Simulation summary

Within revPBE, a sulfur-on-arsenic substitution in Ga4AsBi3 in Amm2 (1 in every 4 substituted) is found to have a DOS within ~0.4 eV of E_F of 0.167 states/eV per atom. Within PBE+D3(BJ), Se substituting for S (site 1 of 6) in PdTiMoS6 in Cm (1 in 30) is found to have a DOS within ~0.4 eV of E_F of 0.249 states/eV per atom. Within WC, a silicon-on-phosphorus substitution in a sheet of Fe2PCl (11.1% Si-doped) is found to have a DOS within ~0.4 eV of E_F of 0.726 states/eV per atom and a DOS spin polarization near E_F of -15.09 %. Within GFN1-xTB (tight binding), an arsenic-on-selenium substitution (next to 3 Ti) in TiPtSe4 in P-3m1 (6.25% As-doped) (remark: doubtful: it relaxed to a cell whose proportions differ from the given one's by over 8%) is found to have a DOS within ~0.4 eV of E_F of 0.949 states/eV per atom. Within PBEsol, VW2Ge6 in C2/m is found to have a DOS within ~0.4 eV of E_F of 0.343 states/eV per atom. Within r2SCAN+rVV10, SnPtS2TeSe in Pm is found to have a DOS within ~0.4 eV of E_F of 0.196 states/eV per atom. Within r2SCAN, ThCr2Si2-type BaPd2As2 in I4/mmm is found to have a DOS within ~0.4 eV of E_F of 0.470 states/eV per atom. Within r2SCAN, a silicon-on-germanium substitution in Sc4Co7Ge6 in Im-3m (16.7% Si-doped) is found to have a DOS within ~0.4 eV of E_F of 0.547 states/eV per atom. TaNb5CN2 in Cm was studied in PBE, where its DOS within ~0.4 eV of E_F equals 0.376 states/eV per atom and its E_mix (ref. Ta6CN2 and Nb6CN2, both P-31m) equals -2.540 meV/atom. S substituting for P (next to 2 Nb and 4 Ta) in TaNbP2 in Pmm2 (25% S) was studied in WC (remark: doubtful: the average over energy may be far from the value at the Fermi level itself, and can even change the other way), where its DOS within ~0.4 eV of E_F equals 0.295 states/eV per atom. Within PBE+D3(BJ), a neutral Se vacancy in ZrTiS2Se2 in P-3m1 (24-atom cell) (remark: doubtful) is found to have a DOS within ~0.4 eV of E_F of 0.385 states/eV per atom. Within r2SCAN, germanium triphosphide in R-3m is found to have a DOS within ~0.4 eV of E_F of 0.199 states/eV per atom. A neutral oxygen self-interstitial in RhIrO4 in Cmmm (cell size N_atoms = 24) was studied in PBEsol, where its DOS within ~0.4 eV of E_F equals 0.461 states/eV per atom. Within rSCAN, NbW4 in R-3m is found to have a DOS within ~0.4 eV of E_F of 0.386 states/eV per atom. Within PBEsol, a nitrogen-on-oxygen substitution (site 3 of 3) in TiV3O8 in Cmmm (1 in every 16 substituted) is found to have a DOS within ~0.4 eV of E_F of 0.407 states/eV per atom, a DOS spin polarization near E_F of 67.28 %, a total spin magnetic moment of the cell of 4.999 Bohr magnetons and a largest single-site spin moment (m_max) of 0.866 Bohr magnetons. Ge substituting for Sn (next to 7 La and 2 Sn) in La3Sn4 in P21/m (1 in 16) was studied in PBE, where its DOS within ~0.4 eV of E_F equals 0.521 states/eV per atom. A tungsten-on-hafnium substitution in HfTa2NbN4 in P-6m2 (1 in every 4 substituted) was studied in AM05, where its DOS within ~0.4 eV of E_F equals 0.244 states/eV per atom. An oxygen-on-nitrogen substitution in HfNbCN in R3m (25% O-doped) was studied in LDA, where its DOS within ~0.4 eV of E_F equals 0.287 states/eV per atom. Within LAK, CoPdNi4Si12 in Cmmm is found to have a DOS within ~0.4 eV of E_F of 0.192 states/eV per atom. Within PBEsol, a cobalt-on-ruthenium substitution (next to 3 Pt and 9 Ru) in Ru2RhPt in P3m1 (6.25% Co-doped) is found to have a DOS within ~0.4 eV of E_F of 1.237 states/eV per atom. Within r2SCAN, ordered Hf0.5Zr0.5As in P-6m2 is found to have a DOS within ~0.4 eV of E_F of 0.328 states/eV per atom. Within PBEsol, In substituting for Al in Al in Fm-3m (6.25% In) is found to have a DOS within ~0.4 eV of E_F of 0.399 states/eV per atom. In2AlAsSb2 in P3m1 was studied in r2SCAN, where its DOS within ~0.4 eV of E_F equals 0.036 states/eV per atom. Within PBEsol, a neutral niobium-site vacancy in ordered Nb0.5Ta0.5Mo in I4/mmm ((001)-oriented, in-plane biaxial strain of -3%, supercell size 32 atoms) is found to have a DOS within ~0.4 eV of E_F of 0.725 states/eV per atom. Within r2SCAN, cubic Laves phase LuFe2 is found to have a DOS within ~0.4 eV of E_F of 0.792 states/eV per atom, a DOS spin polarization near E_F of -53.91 % and a largest single-site spin moment (m_max) of 2.436 Bohr magnetons. Experimentally, it has an ordered moment of 1.69 μB (polycrystal, for Fe, 4.2 K, 57Fe spin-echo NMR). VTaC2 in R-3m was studied in PBEsol, where its DOS within ~0.4 eV of E_F equals 0.435 states/eV per atom. Neutral interstitial boron in hcp elemental thallium ((0001)-oriented, in-plane biaxial strain of -1%, supercell size 36 atoms) was studied in r2SCAN (remark: doubtful), where its DOS within ~0.4 eV of E_F equals 0.412 states/eV per atom. TiSnS4 in P2/m was studied in r2SCAN, where its DOS within ~0.4 eV of E_F equals 0.135 states/eV per atom. Within PBE+D3(BJ), rock-salt lutetium monosulfide is found to have a DOS within ~0.4 eV of E_F of 0.375 states/eV per atom, a G_VRH of 51.11 GPa, a Hill-averaged Young's modulus of 133.3 GPa, a C11 of 300.4 GPa, a C12 of 19.83 GPa and a C44 of 21.86 GPa. A niobium-on-tantalum substitution in TaMoC2 in P-6m2 (25% Nb-doped) was studied in PBEsol, where its DOS within ~0.4 eV of E_F equals 0.508 states/eV per atom. Within PBE+D3(BJ), an antimony-on-tantalum substitution in TaWS4 in P-6m2 (1 in every 4 substituted) (remark: doubtful) is found to have a DOS within ~0.4 eV of E_F of 0.215 states/eV per atom. A neutral gold-site vacancy in AuTl2 in I4/mcm (cell size N_atoms = 24) was studied in PBEsol, where its DOS within ~0.4 eV of E_F equals 0.441 states/eV per atom.